Calculations on cubic Rb₃Bi (uniaxially strained by +0.75% along [111]) with SCAN yield a calculated Eg^dir of 0.552 eV.
In the lab, unstrained CuAlO2 (R-3m) shows a volume of 10.04 Å³/atom (diffraction). Calculations on delafossite CuAlO₂ [R3̄m] ((0001) in-plane biaxial strain of +0.8%) with r²SCAN yield an average volume per atom of 10 A^3/atom.
Calculations on ScHfCo4 [F-43m] with SevenNet-0 (machine-learned potential) yield a bulk elastic modulus of 153 GPa.
With LDA (VWN), we obtain for PtPdSTe [R3m] a mean density of states in a window of roughly ±0.2 eV centred on EF of 0.557 states/eV per atom and a mean magnitude of the group velocity on the Fermi surface of 5.574 10⁵ m/s.